DFT results

Compound, Space group, Case, Method, Remark, Mean atomic volume [Å3/atom], measured
AlB5Sb6, Amm2, -, PBE+D3, -, 24.9, -
1T-HfSe2, -, -, optB88-vdW, -, 25.5, -
In8SeSTe6, Cmm2, uniaxial [001] strain of +3%, PET-MAD-S 1.6 (machine-learned potential), -, 32.4, -
LiBeAs, P4/nmm, -, PET-OMat-S (machine-learned potential), -, 14.5, volume 14.57 Å³/atom (diffraction)
ordered Zr0.25Ti1.75N, Cm, "(001) biaxial strain, ε = -1%", PBEsol, -, 12.4, -
Ta2Nb2V3N7, C2/m, "(001) biaxial strain, ε = +2.4%", PBEsol, -, 9.9, -
NbOS, Cmmm, -, AM05, -, 15.2, -
GaGeSbTe4, I-4m2, -, LDA, -, 27.9, -
NbS2, P-3m1, -, GFN1-xTB (tight binding), -, 15.3, -
zinc-blende FeN, -, -, PBEsol, doubtful, 9.2, volume 9.99 Å³/atom (diffraction)
RbNbF3, Pm-3m, under 16 GPa pressure, PBE, -, 14.2, -
Ce3ZrO8, C2/m, under 10 GPa pressure, PBEsol, -, 12.0, -
Nb2Se5, P2/m, under 2 GPa pressure, CHGNet 0.3.0 (machine-learned potential), -, 26.8, -
Cd2AsI, P3m1, -, PBE+D3(BJ), -, 33.2, -
V2Zr2C3N, R-3m, -, PET-MAD-S 1.6 (machine-learned potential), -, 10.9, -
HfSnS2Se2, Pm, uniaxial [001] strain of +1%, PBE+D3(BJ), -, 24.0, -